Simulation summary

Calculations on Li₃TlGa₂O₆ [Pmc2₁] with HSE06 yield a theoretical minimum direct energy gap of 2.31 eV and a theoretical Eg^SOC of 2.32 eV. With HSE06, we obtain for Bi7Ta3O18 [C2/m] a theoretical minimum direct energy gap of 3.68 eV. With HSE06, we obtain for Ca₃GaN₃ [P6₃/m] a theoretical minimum direct energy gap of 2.15 eV. Calculations on Ra₂PoO₄ [I4/mmm] with HSE06 yield a theoretical minimum direct energy gap of 0.95 eV and a theoretical Eg^SOC of 0.19 eV. With HSE06, we obtain for HgW₂SeS₃ [P2/m] a theoretical minimum direct energy gap of 0.61 eV and a theoretical Eg^SOC of 0.37 eV. Calculations on LiSn₂O₃(OH)₃ [Cm] with HSE06 yield a theoretical minimum direct energy gap of 4.97 eV. Calculations on CaAl₂O₄ [P2₁/m] with HSE06 yield a theoretical minimum direct energy gap of 6.89 eV. With HSE06, we obtain for AgAl₅Se₄S₄ [F4̄3m] a theoretical minimum direct energy gap of 1.08 eV, a theoretical Eg^SOC of 0.98 eV, a crystal density of 4.05 g/cm³ and a decomposition energy (negative if stable) of 122 meV/atom. With r2SCAN+rVV10, we obtain for AgMgSiTe3 [C2/m] a theoretical minimum direct energy gap of 1.44 eV. Calculations on Co₄Sc₃Cr₂V₃O₁₆ [P2] with HSE06 yield a theoretical minimum direct energy gap of 2.79 eV. Calculations on NbCl4 [C2/m] with HSE06 yield a theoretical minimum direct energy gap of 2.05 eV. With HSE06, we obtain for In₄SnSe₂S₆ [Cm] a theoretical minimum direct energy gap of 0.84 eV. With HSE06, we obtain for CaLaAlGeN4 [I-4] a theoretical minimum direct energy gap of 4.31 eV, a theoretical Eg^SOC of 4.08 eV, a crystal density of 5.14 g/cm³ and a decomposition energy (negative if stable) of 74 meV/atom. With HSE06, we obtain for stannite-type Cu₂ZnSiTe₄ a theoretical minimum direct energy gap of 1.11 eV and a theoretical Eg^SOC of 0.80 eV. As measured, it has a band gap of 1.47 eV (stannite, 300 K, direct). With HSE06, we obtain for NaBiO₃ [C2/m] a theoretical minimum direct energy gap of 2.67 eV and a theoretical Eg^SOC of 2.55 eV. Measurements on NaBiO3 (R-3) find a band gap of 2.53 eV. With HSE06, we obtain for Mg2HfO4 [R-3m] a theoretical minimum direct energy gap of 5.63 eV. Calculations on LiBiF₆ [P3̄] with HSE06+D3 yield a theoretical minimum direct energy gap of 2.59 eV, a theoretical Eg^SOC of 2.61 eV, a crystal density of 5.26 g/cm³ and a decomposition energy (negative if stable) of 71 meV/atom. With r2SCAN+rVV10, we obtain for ordered Mg₀.₂Hg₀.₈S [I4̄] a theoretical minimum direct energy gap of 0.56 eV. Calculations on BaHf₂SnS₆ [Pmc2₁] with HSE06 yield a theoretical minimum direct energy gap of 1.47 eV. Calculations on Rb₂CdO₂ [I4/mmm] with HSE06 yield a theoretical minimum direct energy gap of 3.03 eV. With HSE06, we obtain for Na₃TaSe₄ [I4̄3m] a theoretical minimum direct energy gap of 2.40 eV. With HSE06, we obtain for Sr₂Ta₂O₇ [Cmc2₁] a theoretical minimum direct energy gap of 4.49 eV. Experimentally, Sr2Ta2O7 (Cmcm) has a band gap of 4.6 eV. With HSE06, we obtain for BaWS4 [I41/a] a theoretical minimum direct energy gap of 2.40 eV. With HSE06, we obtain for Cu₂SiSe₃ [P1] a theoretical minimum direct energy gap of 1.31 eV, a theoretical Eg^SOC of 1.29 eV, a crystal density of 5.16 g/cm³ and a decomposition energy (negative if stable) of -16 meV/atom. Measurements on Cu2SiSe3 (β, monoclinic, Cc) find a density of 5.237 g/cm³ (X-ray density). Calculations on HfSn₂O₄ [P4₂/mbc] with HSE06 yield a theoretical minimum direct energy gap of 2.57 eV. Calculations on CuGaSnS₄ [I4̄] with HSE06 yield a theoretical minimum direct energy gap of 2.22 eV, a theoretical Eg^SOC of 2.21 eV, a crystal density of 4.04 g/cm³ and a decomposition energy (negative if stable) of 28 meV/atom. With HSE06, we obtain for LuAsO₃ [Pnma] a theoretical minimum direct energy gap of 4.49 eV and a theoretical Eg^SOC of 3.95 eV. With HSE06, we obtain for Lu2UHfO8 [I-4] a theoretical minimum direct energy gap of 3.85 eV, a crystal density of 10.45 g/cm³ and a decomposition energy (negative if stable) of 29 meV/atom. Calculations on CsNa₂Sb [Fm3̄m] with HSE06+D3 yield a theoretical minimum direct energy gap of 1.72 eV, a theoretical Eg^SOC of 1.04 eV, a crystal density of 4.22 g/cm³ and a decomposition energy (negative if stable) of 27 meV/atom. Calculations on NaOH·H2O [Pbca] with HSE06 yield a theoretical minimum direct energy gap of 6.27 eV. Calculations on MnV₂Se₃ [P6₃/mmc] with HSE06 yield a theoretical minimum direct energy gap of 2.44 eV and a theoretical Eg^SOC of 2.43 eV. With HSE06, we obtain for LiAlP2Se6 [P-31c] a theoretical minimum direct energy gap of 2.93 eV and a theoretical Eg^SOC of 2.77 eV.